{"compound": "zinc blende GaN", "space_group": "F-43m", "system": "+3% biaxial strain parallel to (110)", "method": "Stillinger-Weber (force field)", "volume per atom [Å^3/atom]": 11.9, "experiment": "unstrained GaN (P63mc): volume 11.52 Å³/atom (diffraction)"}
{"compound": "francium zinc fluoride (Fr₂ZnF₅)", "space_group": "P4/mmm", "system": "uniaxial strain ε = -1% along [110]", "method": "HSE06 hybrid DFT", "computed bandgap energy [eV]": 0.00}